{"formula": "ReVS3Te", "sg": "#31", "case": "two-dimensional crystal, 1L nanosheet", "xc": "SCAN", "theoretical min. direct gap [eV]": 1.097}
{"formula": "In2AlP2Sb(100) surface", "sg": "#44", "case": "4.2 Å thick layer", "xc": "HSE06@PBE", "theoretical min. direct gap [eV]": 2.045}
{"formula": "CsHF2", "case": "(100) film, about 9 Å thick (on the ordered crystal's own axes)", "xc": "revTPSS", "theoretical min. direct gap [eV]": 6.669}
{"formula": "ordered Cd0.5Zn0.5S0.5Se0.5", "sg": "#156", "xc": "revPBE", "theoretical min. direct gap [eV]": 1.206, "observed": "Cd0.5Zn0.5S0.5Se0.5 (wurtzite, P63mc): band gap 2.43 eV (film, 300 K, optical transmission)"}
{"formula": "chalcopyrite ZnSiP2", "sg": "#122", "xc": "LDA", "theoretical min. direct gap [eV]": 1.228, "observed": "smallest direct gap 2.96 eV (298 K)"}
{"formula": "WSSe", "sg": "#160", "xc": "LDA", "theoretical min. direct gap [eV]": 1.863, "observed": "WSSe (alloy, P63/mmc): optical gap 1.77 eV (1 layer, micro-photoluminescence peak)"}
{"formula": "AlSb", "sg": "F-43m", "case": "(110) surface, 19.8 Å film", "xc": "r²SCAN", "theoretical min. direct gap [eV]": 1.555, "observed": "bulk AlSb (F-43m): smallest direct gap 2.22 eV"}
{"formula": "SnPtS4", "sg": "P2/m", "case": "sheet, 2 layers", "xc": "HSE06", "theoretical min. direct gap [eV]": 2.276}
{"formula": "α-Ga2O3(0001) surface", "sg": "#167", "case": "9.0 Å thick layer", "xc": "HSE06@PBE", "theoretical min. direct gap [eV]": 4.677, "observed": "bulk Ga2O3 (corundum, R-3c): smallest direct gap 5.32 eV"}
{"formula": "C(111) surface", "sg": "#227", "case": "4.1 Å slab, dangling bonds saturated with H", "xc": "PBE+D3(BJ)", "remark": "doubtful", "theoretical min. direct gap [eV]": 3.931, "observed": "bulk C (diamond, Fd-3m): smallest direct gap 7.4 eV (298 K)"}
{"formula": "SbPbAsO6(11-20) surface", "sg": "#149", "case": "5.2 Å thick layer", "xc": "PBE", "theoretical min. direct gap [eV]": 2.853}
{"formula": "rock-salt CaTe", "sg": "Fm-3m", "case": "(110) surface, 4.5 Å film", "xc": "HSE06", "theoretical min. direct gap [eV]": 2.988}